Computed values

At the PBE level, monoclinic Cd₁₂SSe₉Te₂ (Cm) shows an average distance d_avg from Te to the 4 nearest atoms of 2.827 Å and an average distance d_avg from S to the 4 nearest atoms of 2.580 Å.
According to MS2, the (010) surface of B4N3P (Cm) (4.1 Å film) has a CBM depth below vacuum of 4.30 eV.
According to MACE-MPA-0+D3(BJ) (machine-learned potential), tetragonal O₄SiTi (I4₁md) has a compression modulus of 258 GPa.
At the PBE level, the (101̄0) face of hexagonal SSeZn₂ (P6₃mc) (film 10.3 angstroms in thickness) shows a CBM depth below vacuum of 4.20 eV.
According to PW91, a neutral V-on-Mo antisite in VMoB4 (Pmmm) (24-atom cell) has a DOS near EF (about ±0.4 eV) of 0.446 states/eV per atom.
According to PBEsol, the (100) surface of Pb2SSe (P4/nmm) (8.6 Å film) has an ionisation energy of 4.56 eV.
According to PBE, a free-standing 2D crystal of monoclinic HfSe₄Sn (C2/m) (2 ML) has a workfunction of 5.93 eV.
At the PBE level, V2MnCoSb2 (R3m) shows a unit cell dimension a of 4.136 Å, a unit cell dimension c of 19.93 Å, a ρ_calc of 7.747 g/cm3, a ⟨dNN⟩ of 2.471 Å and a minimum distance between any two atoms of 2.377 Å.
According to PBE, Ti3Co2NiSi3 (Amm2) (remark: without LO-TO splitting) has a maximum zone-center phonon frequency (no LO-TO splitting) of 431 cm-1.
According to revPBE, the (0001) face of trigonal CoCu₂ (P3̄m1) (film 19.0 angstroms in thickness) has a surface energy of 1.64 J/m².
At the LDA level, a free-standing 2D crystal of orthorhombic GeS (3 ML) shows a CBM depth below vacuum of 3.84 eV. In the lab, GeS (Pnma) shows an electron affinity of 4.11 eV (photoemission ionisation energy minus band gap).
At the PBEsol level, the (110) face of CaF2-type NiSi₂ (film 9.5 angstroms in thickness) shows a workfunction of 4.83 eV. In experiments on NiSi2 (Fm-3m), the work function is 5.03 eV.
At the PET-OMAD-S (machine-learned potential) level, the (110) face of cubic FHfN (F4̄3m) (film 9.1 angstroms in thickness) shows a surface energy of 1.13 J/m².
According to PBE, ZB InP has a theoretical smallest valence-to-conduction band gap at the same k-point of 0.443 eV. In experiments on InP (F-43m), the band gap is 1.34 eV (zinc blende, 300 K).
According to PBE, a neutral V_Al center (next to 8 Al and 4 Ta) in tetragonal Al₆NbTa (P4/mmm) (32-atom cell, chemical potentials of the pure elements) has a formation energy of 2.08 eV.
According to r2SCAN, a Se_Te center in rock-salt PbTe (Fm3̄m) (on 1 of 16 sublattice sites) has a theoretical largest eigenvalue gap in the neighborhood of the Fermi level of 0.870 eV and a theoretical gap between the highest occupied and lowest unoccupied levels of 0.870 eV. As measured, undoped PbTe (cubic, Fm-3m) has a band gap of 0.31 eV (298 K).